Relaxed structures from a DFT study of Rh on Al's site in MgAl2O4 (Fd-3m)

They can include metastable forms and reference structures, such as a clean host or a free molecule. Learned potentials proposed many of the starting structures, and made any amorphous part.

A periodic cell (Al23Mg12O48Rh, charge +3, net moment 3 μB), relaxed in HSE06 with forces of up to 0.10 eV/Å left:
84
Lattice="-8.0847 -4.0424 4.0424 -4.0424 4.0424 8.0847 -4.0424 8.0847 -4.0424" pbc="T T T"
Al -4.044 6.139 -1.945
O -5.914 6.16 -1.923
O -9.997 3.943 -0.092
O -4.141 6.166 -0.096
O -5.944 7.96 -0.118
Al -2.022 2.023 0.016
Al -8.07 4.042 -0.012
Al -6.061 6.064 -0.001
O -3.92 1.911 0.111
O -6.18 4.167 0.118
O -7.981 5.962 0.096
Mg -7.021 9.149 0.942
Mg -7.039 0.999 1.013
Mg -11.121 5.09 1.004
O -3.917 0.106 1.904
O -10.254 1.867 1.871
O -2.131 1.911 1.912
O -7.991 4.142 1.914
Al -8.08 5.988 1.944
O -6.209 5.967 1.922
Al -2.025 0.019 2.01
Al -4.04 2.021 2.021
Al -6.056 4.023 2.032
O -8.189 -0.094 2.122
Al -10.03 -0.011 2.096
O -5.95 2.131 2.13
O -12.216 3.942 2.128
O -4.163 3.937 2.138
O -8.169 7.996 2.141
O -9.954 6.218 2.172
Mg -5.053 -0.999 2.998
Mg -9.086 2.995 3.038
Mg -4.983 7.02 2.98
O -8.2 -1.893 3.924
O -10.002 -0.094 3.936
O -4.161 2.131 3.931
O -5.958 3.924 3.934
O -8.175 6.183 3.95
Al -8.082 0 4.042
Al -6.058 2.02 4.026
Al -4.04 4.042 4.042
Al -10.181 5.987 4.046
O -9.984 7.996 3.956
Rh -8.082 8.085 4.044
O -6.163 0.094 4.148
Al -12.137 4.042 4.054
O -10.211 4.142 4.134
O -12.03 5.961 4.144
O -6.18 8.174 4.128
O -7.99 9.988 4.135
O -7.965 1.893 4.16
Mg -11.112 0.999 5.086
Mg -7.021 5 5.104
Mg -11.183 9.149 5.104
O -12.007 4.167 5.945
O -10.202 5.967 5.916
O -7.997 8.174 5.944
Al -6.136 0.011 5.988
O -7.976 0.094 5.962
O -6.16 1.874 5.965
O -3.932 4.161 5.96
Al -8.099 2.019 6.066
Al -10.093 4.023 6.069
Al -12.125 6.064 6.063
O -9.995 2.131 6.175
O -8.19 3.923 6.167
O -14.048 6.16 6.211
O -5.963 6.211 6.162
O -12.244 7.96 6.182
Mg -5.102 3.086 7.023
Mg -9.127 -0.999 7.071
Mg -9.145 7.02 7.142
O -8.194 2.131 7.964
O -9.987 3.937 7.962
O -12.221 6.166 7.983
Al -10.104 2.021 8.085
Al -8.083 4.042 8.085
Al -14.07 6.14 8.081
O -10.221 0.106 8.207
O -12.014 1.911 8.205
O -6.165 4.161 8.193
O -10.212 1.912 9.994
Al -10.115 0.019 10.1
Al -12.109 2.023 10.102

A periodic cell (Al23Mg12O48Rh, charge +2, net moment 2 μB), relaxed in HSE06 with forces of up to 0.13 eV/Å left:
84
Lattice="-8.0847 -4.0424 4.0424 -4.0424 4.0424 8.0847 -4.0424 8.0847 -4.0424" pbc="T T T"
Al -4.038 6.117 -1.954
O -5.925 6.169 -1.916
O -9.993 3.94 -0.1
O -4.146 6.173 -0.091
O -5.949 7.966 -0.112
Al -2.018 2.019 0.01
Al -8.07 4.043 -0.012
Al -6.062 6.063 0
O -3.922 1.911 0.11
O -6.174 4.161 0.111
O -7.978 5.954 0.09
Mg -7.048 1.003 1.016
Mg -11.122 5.072 1.005
Mg -7.042 9.13 0.968
O -3.924 0.107 1.906
O -10.229 1.891 1.892
O -2.131 1.909 1.912
O -7.983 4.147 1.908
O -6.198 5.958 1.916
Al -2.026 0.01 2.016
Al -4.04 2.021 2.021
Al -6.055 4.033 2.026
Al -8.085 6.009 1.954
O -8.191 -0.1 2.127
Al -10.051 -0.004 2.087
O -5.95 2.134 2.13
O -12.224 3.937 2.134
O -4.157 3.935 2.136
O -9.979 6.194 2.15
O -8.202 7.959 2.098
Mg -5.055 -1.004 3.007
Mg -9.085 3.013 3.037
Mg -5.007 7.035 2.992
O -8.196 -1.901 3.928
O -9.994 -0.101 3.943
O -4.159 2.132 3.932
O -5.957 3.93 3.933
O -8.189 6.164 3.926
O -10.002 7.976 3.932
Al -8.083 0 4.042
Al -6.062 2.024 4.031
Al -4.04 4.042 4.041
Al -10.17 6 4.035
Rh -8.083 8.085 4.042
O -6.171 0.101 4.142
Al -12.138 4.042 4.054
O -10.215 4.144 4.142
O -12.03 5.957 4.147
O -7.969 1.901 4.157
O -6.163 8.193 4.152
O -7.976 10.005 4.158
Mg -11.111 1.004 5.077
Mg -7.036 5.019 5.091
Mg -11.158 9.135 5.092
O -10.205 5.963 5.922
Al -6.115 0.004 5.998
O -7.974 0.1 5.957
O -6.167 1.886 5.959
O -12.01 4.165 5.951
O -3.932 4.156 5.956
O -7.963 8.21 5.986
Al -8.091 2.022 6.064
Al -10.096 4.032 6.07
Al -12.125 6.064 6.063
O -9.994 2.133 6.176
O -8.191 3.929 6.17
O -14.045 6.163 6.205
O -5.956 6.199 6.168
O -12.24 7.962 6.176
Mg -5.087 3.066 7.036
Mg -9.117 -1.003 7.069
Mg -9.123 7.039 7.117
O -8.192 2.13 7.968
O -9.989 3.936 7.968
O -12.22 6.17 7.979
Al -10.104 2.021 8.084
Al -8.083 4.042 8.086
Al -14.081 6.127 8.092
O -10.219 0.106 8.202
O -12.015 1.912 8.201
O -6.166 4.155 8.193
O -10.214 1.909 9.993
Al -10.112 0.01 10.099
Al -12.116 2.02 10.105

A periodic cell (Al23Mg12O48Rh, charge +1, net moment 1 μB), relaxed in HSE06 with forces of up to 0.40 eV/Å left:
84
Lattice="-8.0847 -4.0424 4.0424 -4.0424 4.0424 8.0847 -4.0424 8.0847 -4.0424" pbc="T T T"
Al -4.022 6.111 -1.979
O -5.928 6.171 -1.915
O -9.976 3.944 -0.111
O -4.144 6.178 -0.096
O -5.95 7.967 -0.11
Al -2.014 2.019 0.003
Al -8.062 4.041 -0.015
Al -6.055 6.062 0
O -3.92 1.91 0.108
O -6.159 4.157 0.108
O -7.966 5.947 0.092
Mg -7.052 1.009 1.012
Mg -11.121 5.052 0.997
Mg -7.049 9.115 0.99
O -3.921 0.107 1.907
O -10.2 1.914 1.918
O -2.126 1.909 1.91
O -7.967 4.137 1.899
O -6.182 5.954 1.915
Al -2.018 0.004 2.018
Al -4.034 2.02 2.02
Al -6.05 4.036 2.022
Al -8.088 6.011 1.974
O -8.177 -0.105 2.133
Al -10.052 0.011 2.066
O -5.941 2.132 2.131
O -12.228 3.943 2.142
O -4.147 3.933 2.134
O -9.995 6.168 2.122
O -8.206 7.939 2.082
Mg -5.047 -1.011 3.017
Mg -9.074 3.028 3.044
Mg -5.025 7.051 3.015
O -8.192 -1.909 3.925
O -9.985 -0.105 3.941
O -4.147 2.13 3.932
O -5.947 3.929 3.933
O -8.217 6.111 3.899
O -10.035 7.94 3.911
Al -8.077 -0.002 4.041
Al -6.053 2.021 4.037
Al -4.033 4.041 4.041
Al -10.143 6.012 4.029
Rh -8.079 8.092 4.042
O -6.168 0.103 4.144
Al -12.132 4.041 4.056
O -7.959 1.906 4.159
O -10.218 4.138 4.151
O -12.025 5.947 4.151
O -6.118 8.225 4.173
O -7.935 10.06 4.181
Mg -11.106 1.009 5.066
Mg -7.048 5.036 5.069
Mg -11.126 9.116 5.069
O -7.974 0.103 5.949
O -10.203 5.954 5.935
Al -6.099 -0.013 6.019
O -6.16 1.889 5.957
O -12.01 4.157 5.958
O -3.926 4.153 5.954
O -7.944 8.224 6.001
Al -8.08 2.021 6.065
Al -10.096 4.035 6.068
Al -12.118 6.062 6.062
O -9.987 2.131 6.176
O -8.184 3.93 6.171
O -14.033 6.17 6.19
O -5.951 6.193 6.166
O -12.227 7.968 6.167
Mg -9.1 -1.011 7.07
Mg -5.062 3.046 7.055
Mg -9.103 7.051 7.093
O -8.185 2.129 7.971
O -9.984 3.933 7.971
O -12.213 6.178 7.973
Al -10.097 2.02 8.084
Al -8.076 4.041 8.084
Al -14.095 6.112 8.096
O -10.211 0.107 8.196
O -12.009 1.91 8.198
O -6.163 4.153 8.191
O -10.208 1.909 9.991
Al -10.099 0.004 10.099
Al -12.115 2.019 10.104

A periodic cell (Al23Mg12O48Rh), relaxed in HSE06 with forces of up to 0.15 eV/Å left:
84
Lattice="-8.0847 -4.0424 4.0424 -4.0424 4.0424 8.0847 -4.0424 8.0847 -4.0424" pbc="T T T"
Al -4.019 6.095 -1.989
O -5.94 6.173 -1.913
O -9.975 3.946 -0.118
O -4.155 6.188 -0.087
O -5.963 7.971 -0.108
Al -2.02 2.022 -0.001
Al -8.067 4.042 -0.016
Al -6.061 6.064 0
O -3.929 1.91 0.11
O -6.16 4.156 0.107
O -7.968 5.939 0.087
Mg -7.069 1.013 1.013
Mg -11.132 5.031 0.993
Mg -7.069 9.103 1.009
O -3.931 0.108 1.91
O -10.188 1.939 1.937
O -2.133 1.91 1.91
O -7.965 4.139 1.892
O -6.183 5.954 1.912
Al -2.022 0 2.023
Al -4.04 2.021 2.021
Al -6.059 4.043 2.019
Al -8.104 6.033 1.989
O -8.237 7.929 2.027
O -8.177 -0.108 2.144
Al -10.074 0.024 2.051
O -5.947 2.133 2.132
O -4.15 3.934 2.132
O -10.02 6.145 2.105
O -12.242 3.946 2.151
Mg -5.053 -1.012 3.029
Mg -9.076 3.054 3.049
Mg -5.05 7.067 3.029
O -8.198 -1.918 3.926
O -9.981 -0.108 3.947
O -4.152 2.133 3.931
O -5.95 3.932 3.933
O -8.238 6.069 3.887
O -10.098 7.928 3.888
Al -8.083 0 4.042
Al -6.061 2.021 4.043
Al -4.04 4.043 4.042
Al -10.136 6.033 4.02
Rh -8.083 8.085 4.038
O -6.184 0.108 4.138
Al -12.141 4.042 4.058
O -7.967 1.918 4.158
O -10.233 4.139 4.16
O -12.038 5.94 4.157
O -6.068 8.241 4.197
O -7.927 10.1 4.198
Mg -11.112 1.012 5.056
Mg -7.066 5.051 5.059
Mg -11.115 9.103 5.056
O -7.987 0.109 5.941
O -10.212 5.954 5.942
Al -6.09 -0.024 6.035
O -6.169 1.898 5.956
O -12.018 4.156 5.965
O -3.931 4.153 5.952
Al -8.082 2.021 6.064
Al -10.106 4.043 6.066
Al -12.125 6.064 6.063
O -7.928 8.241 6.056
O -9.993 2.133 6.178
O -8.192 3.932 6.175
O -14.037 6.173 6.184
O -5.954 6.186 6.171
O -12.232 7.971 6.162
Mg -9.096 -1.012 7.072
Mg -5.057 3.033 7.068
Mg -9.096 7.067 7.074
O -8.193 2.133 7.973
O -9.993 3.934 7.975
O -12.212 6.188 7.97
Al -10.104 2.021 8.085
Al -8.083 4.043 8.085
Al -14.114 6.094 8.106
O -10.215 0.108 8.194
O -12.015 1.91 8.196
O -6.173 4.153 8.193
O -10.215 1.91 9.992
Al -10.102 0 10.103
Al -12.126 2.022 10.105

A periodic cell (Al23Mg12O48Rh, charge -1, net moment 1 μB), relaxed in HSE06:
84
Lattice="-8.0847 -4.0424 4.0424 -4.0424 4.0424 8.0847 -4.0424 8.0847 -4.0424" pbc="T T T"
Al -4.013 6.135 -2.004
O -5.951 6.194 -1.922
O -9.929 3.994 -0.147
O -4.181 6.204 -0.081
O -5.997 7.978 -0.094
Al -2.033 2.033 -0.012
Al -8.05 4.047 -0.046
Al -6.069 6.069 -0.005
O -3.943 1.918 0.102
O -6.142 4.159 0.084
O -7.957 5.933 0.07
Mg -7.091 1.026 1.002
Mg -11.166 4.978 0.962
Mg -7.097 9.097 1.039
O -7.949 4.101 1.834
O -3.944 0.116 1.907
O -2.149 1.922 1.906
O -6.187 5.943 1.912
Al -2.033 0.01 2.029
Al -10.089 0.062 2.039
O -10.16 1.978 1.967
Al -4.048 2.026 2.016
Al -6.063 4.042 2.003
Al -8.126 6.002 1.993
O -8.263 7.88 1.98
O -8.18 -0.103 2.146
O -5.948 2.13 2.126
O -4.152 3.936 2.125
O -10.063 6.117 2.065
O -12.275 3.994 2.199
Mg -5.056 -1.017 3.037
Mg -5.092 7.082 3.044
Mg -9.058 3.115 3.07
O -8.307 5.823 3.821
O -8.213 -1.922 3.914
O -9.982 -0.103 3.947
O -4.153 2.133 3.93
O -5.947 3.926 3.928
O -10.148 7.88 3.864
Al -8.091 0.005 4.037
Al -6.063 2.019 4.044
Al -4.046 4.047 4.034
Al -10.135 6.002 4.002
Rh -8.09 8.091 4.037
O -6.199 0.112 4.126
Al -12.174 4.047 4.078
O -7.968 1.931 4.16
O -10.294 4.101 4.179
O -12.058 5.933 4.17
O -6.034 8.299 4.209
O -7.875 10.359 4.253
Mg -11.125 1.026 5.037
Mg -7.081 5.046 5.047
Mg -11.088 9.097 5.031
O -8.001 0.112 5.928
O -3.939 4.169 5.936
O -10.216 5.943 5.941
Al -6.093 -0.053 6.035
O -6.169 1.895 5.959
O -12.044 4.159 5.986
Al -8.084 2.019 6.065
Al -10.125 4.042 6.064
Al -12.133 6.068 6.058
O -12.222 7.978 6.131
O -7.919 8.299 6.094
O -10.002 2.13 6.18
O -8.199 3.926 6.181
O -14.05 6.194 6.176
O -5.97 6.2 6.157
Mg -9.084 7.082 7.036
Mg -9.09 -1.016 7.072
Mg -5.059 3.048 7.069
O -12.208 6.204 7.946
O -8.197 2.133 7.974
O -10.003 3.936 7.976
Al -10.112 2.026 8.079
Al -8.093 4.047 8.082
Al -14.132 6.135 8.115
O -10.221 0.116 8.183
O -12.026 1.918 8.185
O -6.192 4.169 8.188
O -10.222 1.922 9.979
Al -10.098 0.01 10.095
Al -12.14 2.033 10.095

A periodic cell (Al23Mg12O48Rh, charge -2), relaxed in HSE06:
84
Lattice="-8.0847 -4.0424 4.0424 -4.0424 4.0424 8.0847 -4.0424 8.0847 -4.0424" pbc="T T T"
Al -3.993 6.195 -1.995
O -5.947 6.218 -1.932
O -9.835 4.058 -0.199
Al -7.998 4.048 -0.095
O -4.207 6.209 -0.06
O -6.042 7.977 -0.054
Al -2.037 2.034 -0.022
O -6.096 4.161 0.048
Al -6.068 6.07 -0.003
O -3.947 1.924 0.091
O -7.928 5.928 0.052
Mg -11.221 4.83 0.906
Mg -7.099 1.04 1.002
Mg -7.133 9.085 1.1
O -7.899 4.042 1.746
O -3.952 0.118 1.908
O -2.164 1.93 1.904
O -6.19 5.921 1.923
Al -10.089 0.115 2.038
O -10.115 2.033 2.013
Al -4.049 2.025 2.016
Al -6.051 4.032 1.984
Al -8.146 5.944 1.987
O -10.109 6.058 2.019
O -8.284 7.808 1.976
Al -10.139 7.977 1.99
O -8.179 -0.1 2.146
Al -2.046 0.021 2.051
O -5.934 2.121 2.128
O -4.145 3.932 2.124
O -12.326 4.058 2.292
Mg -5.055 -1.034 3.047
Mg -9.007 3.254 3.121
Mg -5.151 7.097 3.079
O -8.398 5.457 3.729
O -10.152 7.808 3.845
O -8.221 -1.933 3.907
O -9.981 -0.1 3.949
O -4.151 2.127 3.94
O -5.938 3.918 3.929
Al -8.092 0.004 4.036
Al -4.047 4.046 4.037
Al -10.141 5.944 3.981
Rh -8.095 8.098 4.033
O -6.203 0.107 4.122
Al -6.062 2.015 4.052
Al -12.224 4.048 4.129
O -7.963 1.941 4.165
O -10.382 4.042 4.229
O -12.076 5.928 4.2
O -6.034 8.374 4.224
O -7.774 10.748 4.354
Mg -11.126 1.04 5.029
Mg -7.097 5.06 5.03
Mg -11.028 9.084 4.995
O -8.006 0.107 5.925
O -3.941 4.173 5.928
O -10.205 5.92 5.937
O -6.16 1.878 5.968
O -12.08 4.161 6.031
Al -8.075 2.015 6.067
Al -10.143 4.032 6.077
Al -12.131 6.07 6.06
O -5.982 6.216 6.146
O -12.182 7.977 6.086
O -7.903 8.374 6.093
O -10 2.121 6.194
O -8.198 3.918 6.189
O -14.06 6.218 6.181
Mg -9.048 7.096 6.977
Mg -9.081 -1.034 7.073
Mg -5.038 3.023 7.09
O -12.188 6.21 7.921
O -8.187 2.126 7.977
O -10.004 3.933 7.984
Al -10.112 2.025 8.079
Al -8.091 4.046 8.08
Al -14.123 6.195 8.135
O -10.219 0.117 8.175
O -12.037 1.924 8.181
O -6.201 4.173 8.187
O -10.223 1.93 9.964
Al -10.077 0.021 10.082
Al -12.149 2.033 10.091

A periodic cell (Al23Mg12O48Rh, charge -3, net moment 1 μB), relaxed in HSE06 with forces of up to 0.19 eV/Å left:
84
Lattice="-8.0847 -4.0424 4.0424 -4.0424 4.0424 8.0847 -4.0424 8.0847 -4.0424" pbc="T T T"
Al -3.991 6.18 -1.988
O -5.958 6.25 -1.894
O -3.748 4.384 -1.718
O -9.823 4.039 -0.207
Al -7.985 4.046 -0.105
O -6.056 7.992 -0.051
Al -2.015 2.036 -0.022
O -6.086 4.168 0.042
O -7.927 5.926 0.042
Al -6.07 6.083 0.005
O -4.222 6.254 -0.018
O -3.936 1.924 0.081
Mg -11.208 4.798 0.899
Mg -7.091 1.041 0.996
Mg -7.151 9.075 1.113
O -7.882 4.051 1.732
O -3.951 0.131 1.903
O -2.145 1.942 1.907
O -6.198 5.936 1.929
Al -10.057 0.132 2.047
Al -4.036 2.038 2.004
O -10.072 2.075 2.011
Al -6.043 4.047 1.972
O -10.099 6.018 1.983
Al -8.159 5.975 1.966
O -8.316 7.817 1.967
Al -10.139 7.961 1.964
Al -2.043 0.034 2.065
O -5.923 2.133 2.116
O -4.132 3.942 2.113
O -8.146 -0.11 2.15
O -12.322 4.043 2.289
Mg -5.043 -1.032 3.041
Mg -8.987 3.298 3.119
Mg -5.16 7.101 3.105
O -8.388 5.469 3.703
O -10.427 7.749 3.737
O -8.193 -1.956 3.9
O -4.143 2.135 3.932
O -5.931 3.937 3.923
O -9.914 -0.114 3.963
Al -8.069 0.005 4.02
Al -6.054 2.031 4.041
Al -4.036 4.046 4.03
Al -10.143 5.955 3.99
O -6.197 0.119 4.098
O -7.946 1.965 4.144
Al -12.232 4.047 4.144
O -10.379 4.047 4.233
O -12.117 5.88 4.217
O -6.012 8.36 4.268
O -7.753 10.7 4.339
Rh -8.407 8.088 4.35
Mg -11.122 1.025 4.97
Mg -7.106 5.093 5.032
Mg -10.964 9.072 5.004
O -8.015 0.124 5.864
O -6.159 1.888 5.946
O -3.928 4.156 5.926
O -10.238 5.885 5.955
Al -14.105 8.088 6.038
Al -8.068 2.016 6.052
Al -10.155 4.016 6.081
O -12.081 4.14 6.053
Al -12.138 6.05 6.064
O -12.175 7.966 6.082
O -9.997 2.109 6.183
O -8.197 3.922 6.182
O -14.062 6.2 6.194
O -5.953 6.205 6.152
Mg -9.05 7.105 6.917
Mg -9.015 -1.015 7.076
Mg -5.038 3 7.1
O -12.175 6.21 7.92
O -8.169 2.126 7.975
O -9.994 3.921 7.989
Al -10.091 2.015 8.074
Al -8.079 4.045 8.074
O -10.204 0.109 8.17
O -12.02 1.913 8.182
O -6.187 4.172 8.192
Al -14.1 6.159 8.155
O -10.208 1.918 9.96
Al -12.132 2.02 10.092

A periodic cell (Al23Mg12O48Rh, charge +4, net moment 2 μB), relaxed in HSE06 with forces of up to 0.10 eV/Å left:
84
Lattice="-8.0847 -4.0424 4.0424 -4.0424 4.0424 8.0847 -4.0424 8.0847 -4.0424" pbc="T T T"
Al -4.035 6.137 -1.955
Al -6.064 8.075 -2.019
O -5.908 6.16 -1.9
O -9.994 4.005 -0.079
O -4.112 6.153 -0.098
O -5.914 7.937 -0.109
Al -8.064 4.046 -0.009
Al -6.045 6.029 0.003
O -3.915 1.897 0.14
Al -2.026 1.985 0.062
O -6.187 4.123 0.105
O -7.958 5.98 0.155
Mg -6.876 9.272 0.84
Mg -7.088 0.999 1.016
Mg -11.111 5.128 1.03
O -10.201 1.766 1.787
O -3.92 0.075 1.922
O -7.996 4.09 1.915
O -6.152 5.844 1.909
O -2.137 1.877 1.96
Al -4.051 1.988 2.043
Al -6.044 3.965 2.029
Al -8.011 5.901 2.01
O -8.239 -0.09 2.143
O -5.96 2.092 2.144
O -12.184 3.938 2.135
O -4.162 3.903 2.164
O -9.878 6.329 2.151
Al -10.067 -0.014 2.268
O -7.464 8.023 2.352
Mg -4.883 6.905 2.843
Mg -5.055 -1.002 3.047
Mg -9.101 2.951 3.02
O -6.469 8.105 3.386
O -8.219 -1.889 3.944
O -8.221 6.157 3.947
O -10.068 8.035 3.949
O -10.013 -0.113 4.028
Al -8.107 0 4.049
Al -6.071 2.014 4.045
O -4.183 2.111 3.955
O -5.971 3.903 3.956
Al -12.121 4.036 4.039
Al -10.163 5.947 4.043
Al -4.064 4.04 4.065
O -10.207 4.128 4.109
O -12.015 5.974 4.117
Rh -8.263 8.103 4.146
O -6.193 0.084 4.182
O -7.981 1.888 4.179
O -7.997 10.017 4.215
Mg -11.133 0.985 5.125
Mg -7.042 5.02 5.097
Mg -11.229 9.227 5.15
O -12.009 4.194 5.923
O -10.21 5.974 5.901
Al -6.325 0.008 5.989
O -8.079 0.111 5.963
O -6.158 1.824 5.996
O -3.951 4.179 5.974
O -7.987 8.194 6.019
Al -8.149 2.053 6.069
Al -10.102 4.046 6.075
Al -12.121 6.099 6.054
O -10.043 2.16 6.186
O -8.2 3.935 6.175
O -5.992 6.247 6.163
O -14.037 6.274 6.177
O -12.236 8.001 6.196
Mg -5.095 3.067 7.036
Mg -9.162 -0.989 7.093
Mg -9.146 6.977 7.155
O -8.225 2.141 7.958
O -10.006 3.962 7.967
Al -14.118 6.243 8.035
O -12.271 6.152 7.961
Al -10.128 2.049 8.096
Al -8.099 4.042 8.1
O -10.245 0.129 8.213
O -12.037 1.925 8.225
O -6.17 4.143 8.204
O -10.227 1.947 10.004
Al -10.116 0.075 10.096
Al -12.135 2.029 10.115

A periodic cell (Al23Mg12O48Rh, charge -4), relaxed in HSE06:
84
Lattice="-8.0847 -4.0424 4.0424 -4.0424 4.0424 8.0847 -4.0424 8.0847 -4.0424" pbc="T T T"
Al -4.094 6.053 -2.025
Al -6.109 8.107 -1.93
O -6.069 6.271 -1.764
O -3.75 4.262 -1.615
O -9.786 4.053 -0.213
Al -7.977 4.057 -0.083
Al -2.015 2.001 -0.004
O -4.226 6.256 -0.001
O -6.039 8.046 0.013
O -3.952 1.892 0.114
O -6.102 4.159 0.107
O -7.925 5.888 0.075
Al -6.088 6.12 0.066
Mg -11.201 4.736 0.904
Mg -7.121 0.989 1.004
Mg -7.189 9.126 1.192
O -8.349 7.756 1.749
O -7.917 4.077 1.823
O -3.979 0.12 1.928
O -2.157 1.919 1.931
O -6.187 5.936 1.946
Al -10.1 0.054 2.016
O -10.112 1.972 1.985
Al -4.053 2.018 2.019
Al -6.057 4.049 1.994
O -10.104 5.961 2.018
Al -8.168 5.989 2.002
Al -10.116 8.014 1.982
O -5.955 2.123 2.107
O -4.138 3.925 2.114
O -8.154 -0.164 2.163
O -12.346 3.993 2.276
Mg -5.034 -1.049 3.104
Mg -9.069 3.155 3.05
Mg -5.098 7.085 3.062
O -8.31 5.805 3.808
O -10.307 7.724 3.767
O -8.187 -2.008 3.913
O -4.167 2.134 3.925
O -5.945 3.941 3.896
O -9.899 -0.179 4.001
Al -8.078 -0.037 4.028
Al -6.103 2.021 4.003
Al -4.034 4.027 4.031
Al -10.114 5.961 3.956
Rh -8.604 8.957 3.994
O -6.238 0.113 4.078
O -8.021 1.922 4.095
Al -12.211 4.049 4.117
O -10.309 4.073 4.195
O -12.069 5.89 4.19
O -5.885 8.31 4.254
O -7.648 10.761 4.303
Mg -11.144 0.974 4.918
Mg -7.095 5.056 5.025
Mg -10.912 9.153 4.95
O -6.268 1.985 5.819
O -7.998 0.111 5.891
O -3.921 4.144 5.915
O -10.19 5.917 5.937
Al -8.104 2.014 6.014
O -12.025 4.161 6.024
Al -12.086 6.086 6.042
Al -14.07 8.093 6.043
Al -10.134 4.029 6.061
O -12.126 7.987 6.067
O -10.019 2.102 6.152
O -8.223 3.931 6.171
O -13.984 6.211 6.177
O -5.955 6.154 6.161
Mg -9.08 7.077 7.023
Mg -9.024 -1.033 7.072
Mg -5.099 2.984 7.074
O -8.206 2.128 7.948
O -12.13 6.226 7.927
O -10.008 3.916 7.976
Al -10.098 2.003 8.062
Al -8.092 4.029 8.088
Al -14.062 6.095 8.126
O -10.196 0.097 8.167
O -12.009 1.892 8.175
O -6.212 4.168 8.213
O -10.194 1.914 9.961
Al -12.124 1.991 10.102

A periodic cell (Al23Mg12O48Rh, charge +4, net moment 4 μB), relaxed in HSE06:
84
Lattice="-8.0847 -4.0424 4.0424 -4.0424 4.0424 8.0847 -4.0424 8.0847 -4.0424" pbc="T T T"
Al -6.06 8.097 -2.01
Al -4.049 6.131 -1.941
O -5.92 6.164 -1.918
O -10.002 3.937 -0.086
O -4.151 6.16 -0.094
O -5.952 7.955 -0.111
Al -2.029 2.024 0.025
Al -8.076 4.036 -0.008
Al -6.069 6.058 0.006
O -3.935 1.901 0.11
O -6.186 4.16 0.124
O -7.986 5.954 0.106
Mg -7.059 0.996 1.013
Mg -11.121 5.079 1.017
Mg -7.019 9.138 0.961
O -3.922 0.11 1.91
O -10.26 1.861 1.878
O -2.137 1.911 1.925
O -7.997 4.136 1.918
O -6.217 5.951 1.93
Al -4.047 2.015 2.027
Al -6.077 4.018 2.022
Al -8.088 5.983 1.954
O -8.202 -0.11 2.129
Al -10.049 -0.013 2.09
O -5.958 2.119 2.13
O -12.225 3.937 2.136
O -4.173 3.92 2.145
O -9.962 6.212 2.176
O -8.175 7.994 2.151
Mg -5.054 -1.009 3.018
Mg -9.101 2.993 3.037
Mg -5.002 7.019 2.977
O -8.204 -1.899 3.934
O -10.009 -0.11 3.936
O -4.16 2.129 3.944
O -5.962 3.905 3.938
Al -8.09 -0.006 4.049
Al -6.067 2.007 4.03
Al -4.044 4.036 4.045
O -8.18 6.181 3.957
O -9.987 7.994 3.964
Rh -8.089 8.079 4.049
Al -12.147 4.036 4.063
O -10.22 4.136 4.141
Al -10.185 5.983 4.05
O -6.191 8.164 4.132
O -8 9.977 4.139
O -6.17 0.098 4.16
O -7.976 1.887 4.163
O -12.032 5.954 4.152
Mg -11.126 0.996 5.079
Mg -7.038 5.002 5.1
Mg -11.178 9.138 5.12
O -10.209 5.951 5.92
O -8.006 8.164 5.947
Al -6.132 0 6.006
O -7.978 0.098 5.968
O -6.167 1.874 5.971
O -12.014 4.16 5.953
O -3.936 4.167 5.963
Al -8.108 2.007 6.072
Al -10.116 4.018 6.061
Al -12.132 6.058 6.07
Al -14.148 8.097 6.078
O -10.009 2.119 6.18
O -8.201 3.906 6.176
O -14.056 6.164 6.218
O -5.97 6.199 6.169
O -12.25 7.955 6.186
Mg -5.1 3.071 7.038
Mg -9.12 -1.009 7.085
Mg -9.161 7.019 7.136
O -8.194 2.129 7.978
O -9.993 3.92 7.966
O -12.232 6.16 7.987
Al -10.111 2.015 8.091
Al -8.093 4.036 8.094
Al -14.079 6.131 8.089
O -10.228 0.11 8.216
O -12.028 1.901 8.203
O -6.176 4.167 8.202
O -10.213 1.911 10.002
Al -12.114 2.024 10.11
